First-principles data

Calculations on Th4LaN5 in No. 87 with DFT (r2SCAN) yield a mean atomic volume of 17 Å3/atom.

Calculations on Nb2CrO3 in No. 123 with DFT (r2SCAN) yield a mean atomic volume of 12 Å3/atom.

With r2SCAN+U, we obtain for yttrium(III) oxide in No. 148 (non-spin-polarized) a mean atomic volume of 15 Å3/atom. Experimentally, Y2O3 (Ia-3) has a volume of 14.81 Å³/atom (diffraction).

Calculations on MnMo3 in No. 129 with DFT (r2SCAN) yield a mean atomic volume of 15 Å3/atom.

Calculations on CuAgO in No. 67 with DFT (r2SCAN) yield a mean atomic volume of 15 Å3/atom.

Calculations on Sn2SrSb2As2 in No. 166 with DFT (r2SCAN) yield a mean atomic volume of 29 Å3/atom.

With DFT (r2SCAN), we obtain for BeIrFe2 in No. 216 a mean atomic volume of 12 Å3/atom.

With r2SCAN+U, we obtain for TiGeO2 in P2/m a mean atomic volume of 16 Å3/atom.

With r2SCAN+rVV10, we obtain for LiAsSe2 in No. 7 a mean atomic volume of 22 Å3/atom. As measured, LiAsSe2 (Cc) has a volume of 21.74 Å³/atom (100 K, diffraction).

Calculations on TaFeLiS3 in No. 156 with r2SCAN+rVV10 yield a mean atomic volume of 16 Å3/atom.

With r2SCAN+D4, we obtain for PoTe2 in No. 164 a mean atomic volume of 36 Å3/atom.

With DFT (r2SCAN), we obtain for Cu3Ru2 in No. 164 a mean atomic volume of 13 Å3/atom.

Calculations on Sc5C2 in R-3m with DFT (r2SCAN) yield a mean atomic volume of 19 Å3/atom.

Calculations on In4Fe3MnO12 in No. 11 with r2SCAN+U+rVV10 yield a mean atomic volume of 12 Å3/atom.

Calculations on Cr2O5P in No. 15 with r2SCAN+U yield a mean atomic volume of 11 Å3/atom.

Calculations on Rh2PtBiO6 in No. 65 with DFT (r2SCAN) yield a mean atomic volume of 12 Å3/atom.

With DFT (r2SCAN), we obtain for Ag2CoFe in No. 99 a mean atomic volume of 14 Å3/atom.

Calculations on Cu5NiCo2 in No. 166 with DFT (r2SCAN) yield a mean atomic volume of 11 Å3/atom.

Calculations on Ga2MnSrO6 in No. 15 with r2SCAN+U yield a mean atomic volume of 12 Å3/atom.

With DFT (r2SCAN), we obtain for In6Rb2Cs in No. 74 a mean atomic volume of 35 Å3/atom.

Calculations on GeMo2N4 in No. 39 with DFT (r2SCAN) yield a mean atomic volume of 11 Å3/atom.

Calculations on InCo3 in No. 63 with DFT (r2SCAN) yield a mean atomic volume of 15 Å3/atom.

Calculations on SnTiFeO6 in No. 10 with r2SCAN+U+rVV10 yield a mean atomic volume of 12 Å3/atom.

With DFT (r2SCAN), we obtain for CdTeS3 in No. 14 a mean atomic volume of 27 Å3/atom.

Calculations on AlHfB4 in No. 55 with DFT (r2SCAN) yield a mean atomic volume of 9 Å3/atom.

Calculations on Ti5Mn4Al in P4/mmm with DFT (PBEsol) yield a mean atomic volume of 13 Å3/atom.

With r2SCAN+rVV10, we obtain for Ti2SnO6 in P21/c a mean atomic volume of 11 Å3/atom.

With DFT (r2SCAN), we obtain for Nb2V5Cu3 in Amm2 a mean atomic volume of 14 Å3/atom.

With r2SCANh, we obtain for manganese dibromide in No. 147 a mean atomic volume of 27 Å3/atom.

Calculations on TiB4 in No. 194 with DFT (r2SCAN) yield a mean atomic volume of 8 Å3/atom.

Calculations on Ag2NiCr in No. 99 with DFT (r2SCAN) yield a mean atomic volume of 15 Å3/atom.

With r2SCAN+U, we obtain for TiGa3O6 in No. 166 a mean atomic volume of 11 Å3/atom.